Q: What does r2SCAN give for AlGa2NO7 [No. 8]?
A: The calculated density is 4.009 g/cm3, the mean nearest-neighbour distance is 1.614 Å, the unit cell dimension a is 6.441 Å, the unit-cell parameter b is 7.828 Å, the lattice parameter c is 4.987 Å and the angle between the a and c axes of the conventional cell is 105.6 deg.

Task: estimate the HSEsol result for Li2Be2PSb [P4mm].
Answer: cell volume per atom 15 Å³/atom

Task: estimate the r2SCAN result for Ag8TeSe3 [P1].
Answer: calculated density 8.118 g/cm3, mean nearest-neighbour distance 2.683 Å, unit cell dimension a 4.484 Å, unit-cell parameter b 7.126 Å, lattice parameter c 7.859 Å and mean separation ⟨d⟩ between tellurium and its 6 closest neighbors 2.851 Å

Q: What does HISS give for HfRuTiSi2 [No. 119]?
A: The cell volume per atom is 15 Å³/atom.

Q: What does TPSS give for CaZrTeO6 [No. 149]?
A: The electron effective mass m* is 0.56 m_0.

Task: estimate the PBEsol result for alpha-TiPt (under uniaxial strain of +4.5% in the [001] direction).
Answer: cell volume per atom 15 Å³/atom
In the lab, unstrained TiPt (Pm-3m) shows a volume of 16.26 Å³/atom (diffraction).

Task: estimate the HSE06 result for beta-NaFeO2-type zinc germanium nitride.
Answer: cell volume per atom 11 Å³/atom
Measurements on ZnGeN2 (Pna21) find a volume of 11.40 Å³/atom (diffraction).

Q: What does r2SCAN give for Ba4N2FI [No. 166] (cell parameters taken from Ba4N2FBr)?
A: The lowest ω_opt(Γ) (< 0 if imaginary) is 33.29 1/cm.